DFT results

Sr2AsCl (R-3m) was studied in HSE06, where its formation energy equals -1.83 eV per atom.

monoclinic In$_2$BaO$_4$ (P2$_1$/m, #11) (+1.6% biaxial strain in the (100) plane) was studied in PBEsol, where its volume equals 15.9 Å³ per atom. As measured, unstrained In2BaO4 (P21/c) has a volume of 14.68 Å³/atom (diffraction).

Within r²SCAN, orthorhombic KCsP$_3$ (Fmmm, #69) is found to have a density of 2.691 g/cm³, a mean distance to the nearest neighbour of 2.701 Å, a lattice constant a of 8.594 Å, a lattice constant b of 9.634 Å, a lattice constant c of 15.80 Å and a mean distance from the P site to its 2 nearest neighbours of 2.149 Å.

cubic spinel Rh$_2$CuO$_4$ was studied in PBEsol, where its density of states within about 0.4 eV of the Fermi level equals 0.896 states/eV per atom, its spin polarisation near the Fermi level equals -16.34 % and its largest spin moment on one atom equals 0.208 μB. When Rh2CuO4 (tetragonally distorted spinel, I41/amd) is measured, the ordered moment is 0.56 μB (powder, for Cu, 4 K, neutron scattering).

trigonal Bi$_2$BaO$_6$ (P-31m, #162) was studied in HSE06 (remark: doubtful: it includes the strain energy of another functional's geometry), where its formation energy equals -1.32 eV per atom.

cubic HfAu$_3$NaTe$_4$ (P-43m, #215) (+3.6% biaxial strain in the (001) plane, other dimensions held) was studied in TPSS, where its electron effective mass equals 0.13 electron masses.

Within HSE06, trigonal AcLi$_3$As$_2$ (P-3m1, #164) is found to have a formation energy of -1.14 eV per atom.

rhombohedral Ga$_2$NiCo$_4$Ru (R-3m, #166) was studied in PET-OMat-S (machine-learned potential), where its elastic constant C44 equals 41.13 GPa, its Poisson's ratio (Hill average) equals 0.398, its longitudinal speed of sound in a polycrystal equals 5.099 km/s, its transverse speed of sound in a polycrystal equals 2.103 km/s and its elastic Debye temperature equals 309.4 K.

monoclinic Al$_2$Zr$_2$C$_3$ (C2/m, #12) was studied in MACE-MPA-0 (machine-learned potential), where its formation energy equals -0.44 eV per atom.

Pb6SSeTe4 (No. 8) (-2% biaxial strain in the (100) plane) was studied in HSE06, where its lattice constant a equals 19.78 Å, its lattice constant b equals 4.409 Å, its lattice constant c equals 8.908 Å, its density equals 8.185 g/cm³, its mean distance to the nearest neighbour equals 3.051 Å and its shortest distance from Se to its first shell of neighbours equals 2.964 Å.

Within OFR2, Ta2TiSi2C5 (P3m1) (at 20 GPa) is found to have a volume of 11.4 Å³ per atom.

rhombohedral AlTiBr$_6$ (R-3, #148) was studied in PET-OMat-S (machine-learned potential), where its shear modulus (Hill average) equals 21.97 GPa, its Young's modulus (Hill average) equals 51.75 GPa, its elastic constant C11 equals 48.23 GPa, its elastic constant C12 equals 5.92 GPa, its elastic constant C13 equals 18.37 GPa and its elastic constant C33 equals 67.97 GPa.

Within PET-OMAD-S (machine-learned potential), tetragonal Li$_2$MgSiSe$_4$ (I-42m, #121) is found to have a lowest optical phonon at the zone centre (negative if imaginary) of 67.02 cm⁻¹.

cubic Rh$_7$Ti (Fm-3m, #225) (-2% biaxial strain in the (110) plane) was studied in WC (remark: doubtful: the k-mesh, or the interpolation on it, may be too coarse), where its density of states within about 0.2 eV of the Fermi level equals 0.862 states/eV per atom.

rhombohedral BiAu$_3$Na$_2$RbAs (R3m, #160) was studied in AM05 (remark: doubtful), where its electron effective mass equals 0.16 electron masses.

Within r²SCAN, orthorhombic Ca$_2$Sr$_2$SiGe (Imma, #74) (-3% biaxial strain in the (001) plane) is found to have a hole mass (harmonic mean over directions) of 0.311 m_e, an energy relative to the unstrained cell of 10.20 meV/atom and a mean in-plane stress, positive in tension of -1.777 GPa.